HSE06 predicts that dysprosium orthoferrite (Pnma, orthorhombic) (on the r2SCAN+rVV10 structure) (remark: on the structure from r²SCAN+rVV10, of the electrons alone, at long wavelengths) has a refractive index of 2.23 and a birefringence of 0.0510. Experimentally, it has a size of the birefringence of 0.034 (orthorhombic perovskite, at 633 nm). BEEF-vdW gives sodium trihydrogen selenite (P2₁/c, monoclinic) a lattice constant a of 5.903 Å, a lattice constant b of 5.318 Å, a lattice constant c of 11.716 Å and a cell angle β of 117.96 degrees. r²SCAN+D4 gives FeBiBa₂S₅ (Pnma, orthorhombic) a lattice constant a of 12.138 Å, a lattice constant b of 8.891 Å and a lattice constant c of 8.899 Å. Measurements on FeBiBa2S5 (Pnma) find a = 12.096, b = 8.893, c = 8.824 Å (orthorhombic Pnma, powder, 300 K, synchrotron XRPD Rietveld, on the paper's own axes). revPBE+D3 gives gamma-cesium lead triiodide a formation energy of -1.01 eV per atom. In experiments on it, the formation enthalpy is -538.9 kJ/mol, or -1.117 eV/atom (solution calorimetry in DMSO). RPBE gives O'3-sodium nickel oxide a spin moment of Ni of 0.72 μB. In the lab, it shows an ordered moment of 1 μB (monoclinic Jahn-Teller distorted layered structure, powder, for Ni, neutron diffraction). DD-RSH-CAM with spin-orbit coupling gives Hg₃Cs₂I₈ (Cm, monoclinic) (on the r2SCAN+rVV10 structure) a theoretical band gap of 3.33 eV. vdW-DF-cx predicts that C14 Fe₂Nb has a volume of 12.4 Å³ per atom. rev-vdW-DF2 gives manganese bismuth telluride (R3̄m, rhombohedral) a volume of 31.6 Å³ per atom. Measurements on it find a volume of 31.69 Å³/atom (diffraction).